First-principles data

Calculations on CaFeSi2O6 (C2/c, monoclinic) with vdW-DF-cx yield an effective isotropic shear modulus μ of 62.4 GPa, an isotropic Young's modulus of 159 GPa, a ν_iso of 0.278, an elastic constant C11 of 222 GPa, an elastic constant C12 of 72.9 GPa and an elastic constant C13 of 69.5 GPa. In the lab, it shows a shear modulus of 61 GPa (hedenbergite). Calculations on sursassite (Mn2Al3Si3O11(OH)3) with LDA yield an effective isotropic shear modulus μ of 84.6 GPa, an isotropic Young's modulus of 215 GPa, a ν_iso of 0.270, an elastic constant C11 of 244 GPa, an elastic constant C12 of 104 GPa and an elastic constant C13 of 94.3 GPa. With r2SCAN0, we obtain for thenardite-type Cd2SiO4 an effective isotropic shear modulus μ of 49.3 GPa, an isotropic Young's modulus of 132 GPa, a ν_iso of 0.340, an elastic constant C11 of 207 GPa, an elastic constant C12 of 71.3 GPa and an elastic constant C13 of 144 GPa. With vdW-DF-cx, we obtain for tetragonal BaMoO4 an effective isotropic shear modulus μ of 25.4 GPa, an isotropic Young's modulus of 67.2 GPa, a ν_iso of 0.321, an elastic constant C11 of 96.7 GPa, an elastic constant C12 of 56.6 GPa and an elastic constant C13 of 44.2 GPa. With optB88-vdW, we obtain for half-Heusler HfCoSb an effective isotropic shear modulus μ of 80.3 GPa, an isotropic Young's modulus of 203 GPa, a ν_iso of 0.263, an elastic constant C11 of 272 GPa, an elastic constant C12 of 78.3 GPa and an elastic constant C13 of 78.3 GPa. Experiment gives it a Young's modulus of 192 GPa (sound velocities). With MS2, we obtain for half-Heusler NbFeSb an effective isotropic shear modulus μ of 90.7 GPa, an isotropic Young's modulus of 233 GPa, a ν_iso of 0.286, an elastic constant C11 of 346 GPa, an elastic constant C12 of 99.0 GPa and an elastic constant C13 of 99.0 GPa. Calculations on NaCl-type CaTe with RPBE yield an effective isotropic shear modulus μ of 21.7 GPa, an isotropic Young's modulus of 53.6 GPa, a ν_iso of 0.234, an elastic constant C11 of 71.9 GPa, an elastic constant C12 of 14.4 GPa and an elastic constant C13 of 14.4 GPa. With PBEsol, we obtain for rock-salt ZrN (Fm-3m) an effective isotropic shear modulus μ of 159 GPa, an isotropic Young's modulus of 400 GPa, a ν_iso of 0.254, an elastic constant C11 of 586 GPa, an elastic constant C12 of 113 GPa and an elastic constant C13 of 113 GPa. In experiments on ZrN (Fm-3m), the shear modulus is 157 GPa (cubic rocksalt), the Young's modulus is 510 GPa (fcc), the Poisson's ratio is 0.25, the C11 is 471 GPa (295 K, neutron scattering) and the C12 is 88 GPa (rock salt). With r2SCAN+D3, we obtain for BaZnF4 (Cmc2_1, orthorhombic) an effective isotropic shear modulus μ of 28.1 GPa, an isotropic Young's modulus of 73.2 GPa, a ν_iso of 0.304, an elastic constant C11 of 143 GPa, an elastic constant C12 of 44.8 GPa and an elastic constant C13 of 67.9 GPa. With PBE0, we obtain for α-Mg3Bi2 an effective isotropic shear modulus μ of 15.6 GPa, an isotropic Young's modulus of 41.7 GPa, a ν_iso of 0.332, an elastic constant C11 of 69.3 GPa, an elastic constant C12 of 35.6 GPa and an elastic constant C13 of 21.3 GPa. In the lab, it shows a shear modulus of 13.4 GPa (resonant ultrasound spectroscopy) and a Young's modulus of 36 GPa (by resonant ultrasound spectroscopy). With B3LYP, we obtain for rutile NiF2 (P4_2/mnm, tetragonal) an effective isotropic shear modulus μ of 45.7 GPa, an isotropic Young's modulus of 121 GPa, a ν_iso of 0.322, an elastic constant C11 of 140 GPa, an elastic constant C12 of 101 GPa and an elastic constant C13 of 83.9 GPa. In the lab, it shows a shear modulus of 45.9 GPa (rutile, 300 K, Hill average from single-crystal elastic constants, ultrasonic pulse), a Poisson's ratio of 0.331 (rutile, 300 K, Hill average from single-crystal elastic constants, ultrasonic pulse), a C11 of 145 GPa (300 K, ultrasonic pulse superposition), a C12 of 110.4 GPa (300 K, ultrasonic pulse superposition) and a C13 of 90.9 GPa (300 K, ultrasonic pulse superposition). Calculations on C11b MoSi2 with MS2 yield an effective isotropic shear modulus μ of 192 GPa, an isotropic Young's modulus of 445 GPa, a ν_iso of 0.161, an elastic constant C11 of 417 GPa, an elastic constant C12 of 120 GPa and an elastic constant C13 of 91.5 GPa. Measurements on it find a shear modulus of 191 GPa, a Young's modulus of 440 GPa (at room temperature), a Poisson's ratio of 0.167 (tetragonal, sample density 6.041 g/cm3, about 97% dense), a C11 of 417 GPa, a C12 of 115 GPa (C11b, single crystal, 0 K values) and a C13 of 83.8 GPa. With r2SCAN0, we obtain for HoVO4 (I4_1/amd, tetragonal) an effective isotropic shear modulus μ of 59.5 GPa, an isotropic Young's modulus of 158 GPa, a ν_iso of 0.329, an elastic constant C11 of 282 GPa, an elastic constant C12 of 53.7 GPa and an elastic constant C13 of 96.1 GPa. In experiments on it, the C11 is 246.4 GPa. Calculations on CsMnBr3 (P6_3/mmc, hexagonal) with rev-vdW-DF2 yield an effective isotropic shear modulus μ of 8.20 GPa, an isotropic Young's modulus of 21.2 GPa, a ν_iso of 0.296, an elastic constant C11 of 31.8 GPa, an elastic constant C12 of 11.0 GPa and an elastic constant C13 of 7.3 GPa. Calculations on monticellite (CaMgSiO4) with r²SCAN yield an effective isotropic shear modulus μ of 59.1 GPa, an isotropic Young's modulus of 150 GPa, a ν_iso of 0.274, an elastic constant C11 of 156 GPa, an elastic constant C12 of 80.4 GPa and an elastic constant C13 of 61.3 GPa. Experiment gives it a shear modulus of 55.2 GPa (monticellite (olivine), single crystal, 298 K, isotropic average). With r²SCAN, we obtain for FeAl (Pm-3m, cubic) an effective isotropic shear modulus μ of 56.9 GPa, an isotropic Young's modulus of 146 GPa, a ν_iso of 0.280, an elastic constant C11 of 114 GPa, an elastic constant C12 of 100 GPa and an elastic constant C13 of 86.5 GPa. As measured, it has a Young's modulus of 260 GPa.